DFT results

We ran r2SCAN meta-GGA on a (010) slab of Pt2GeSi2 (P21/m) (film thickness 3.6 Å) (remark: doubtful: it includes the strain energy of another functional's geometry) and found that its surface energy γ is 1.05 J m⁻².

We ran PBEsol+DMFT on LaBi3Fe4O12 (Pm) and found that its largest paramagnetic-state d-shell local moment at long times is 4.688 μ_B and its largest instantaneous d-electron local moment is 4.716 μ_B.

When a freestanding sheet of ScIBr (P21/m) (1 layer thick) is calculated with mBEEF (remark: doubtful: the cells may differ in a second way, such as a distortion that only some of them made, so their differences needn't come from the stated change), the density of states N(E) averaged over approximately EF ± 0.2 eV is 0.785 states/eV per atom.

When the point defect Zn_Mn in Na3Mn2SbO6 (C2/m) (on 1 of 6 sublattice sites) is calculated with HSE06 hybrid DFT, the lattice constant a is 5.474 Å, the lattice parameter b is 9.447 Å, the unit cell dimension c is 5.705 Å, the mean distance between the dopant and its 6 nearest neighbours is 2.173 Å and the change in average atomic volume is -0.773 %.

When the neutral point defect V_Zr (site 1 of 3) in ordered Hf1.5Zr1.5CN2 (P3m1) (36-atom cell, chemical potentials of the pure elements) is calculated with vdW-DF3-opt1 (remark: doubtful: it includes the strain energy of another functional's geometry), the defect formation enthalpy ΔHf is 5.73 eV.

When the neutral point defect O_i in Hf5TaC2 (P3m1) (32-atom cell, chemical potentials of the pure elements) is calculated with DFT (PBEsol), the defect formation enthalpy ΔHf is -6.03 eV.

When Se substituting for N (next to 4 Hf, 1 Nb and 1 Zr) in HfZr3NbN5 (I4mm) (1 in 25) is calculated with DFT (PBEsol), the density of states N(E) averaged over approximately EF ± 0.4 eV is 0.361 states/eV per atom.

We ran r2SCAN meta-GGA on a neutral Sc interstitial in Sc5CSe4 (I4/m) (30-atom cell, from the pure elements) and found that its defect formation enthalpy ΔHf is 3.81 eV.

We ran DFT (PBEsol) on K2Ag2ZrTe4 (C222) and found that its E_f is -0.73 eV atom⁻¹.

We ran HSE06 hybrid DFT on a (100) slab of Sr3Cu2Ga7 (C2/m) (film thickness 4.6 Å) (remark: doubtful) and found that its density of states N(E) averaged over approximately EF ± 0.2 eV is 0.444 states/eV per atom.

When the neutral point defect Ti_Pt (site 2 of 2) in TiPt3Se8 (P-3m1) (cell size N_atoms = 36) is calculated with rVV10, the density of states N(E) averaged over approximately EF ± 0.4 eV is 0.432 states/eV per atom.

We ran WC on a (10-10) slab of Ca2YGa6 (P6/mmm) (film thickness 12.7 Å) and found that its vacuum work function is 4.07 eV.

When Ti6Co7Al16 (Fm-3m) is calculated with WC, the density of states N(E) averaged over approximately EF ± 0.4 eV is 0.741 states/eV per atom.

When CaHI (P4/nmm) is calculated with HSE06+D3, the mean atomic volume is 24.1 Å3/atom. In the lab, it shows a volume of 24.70 Å³/atom (diffraction).

We ran r2SCAN meta-GGA on the point defect Sn_Ga in AgGa2AsSe2 (I-4m2) (on 1 of 10 sublattice sites) and found that its lattice constant a is 4.038 Å, its unit cell dimension c is 18.22 Å, its mean distance between the dopant and its 4 nearest neighbours is 2.708 Å and its change in average atomic volume is 2.176 %.

We ran evGW0@r2SCAN on ordered Mg0.75Zn0.25WN2 (C2/m) and found that its calculated energy gap is 1.32 eV.

We ran PBE0 on Hg2SrZnO4 (P2/m) and found that its calculated energy gap is 3.66 eV.

We ran r2SCAN meta-GGA on Ca4MgTe3S2 (Imm2) and found that its hole conductivity effective mass (directional harmonic mean) is 0.570 m_e.

When O substituting for F (site 2 of 2) in Sr2ZnTe2F2 (P-4m2) (1 in 8) is calculated with HSE06 hybrid DFT, the calculated largest Eg near the Fermi energy is 2.393 eV, the calculated energy separation between the highest filled and lowest empty states is 0.000 eV, the total magnetization of the cell is 1 μ_B and the maximum spin magnetic moment on a single atom is 0.105 μ_B.

We ran DFT (PBEsol) on a thin film exposing the (010) face of TiVO4 (t_film ≈ 8 Å, surface ∥ parent {100}_tet) and found that its lattice constant a is 3.727 Å, its lattice parameter b is 9.370 Å, its mean nearest-neighbour distance is 1.816 Å and its separation of the outermost nuclei along the surface normal is 6.155 Å.

We ran r2SCAN meta-GGA on a neutral Pd-on-V antisite (next to 8 Pd and 4 V) in V3Pd5 (Cmmm) (32-atom cell) and found that its spin polarisation in the vicinity of the Fermi level is 39.52 % and its maximum spin magnetic moment on a single atom is 1.746 μ_B.

We ran r2SCAN+D3(BJ) on AsNbO4 (P-1) and found that its average electron effective mass is 2.29 m_e.

When ordered NbW0.5Mo0.5Se4 (P-6m2) is calculated with r2SCAN+D3(BJ), the lattice constant a is 3.377 Å and the unit cell dimension c is 25.84 Å.

We ran DFT (PBEsol) on the (100) surface of Fe2ZrSi2 (I4/mmm) (5.7 Å film) and found that its vacuum work function is 4.70 eV.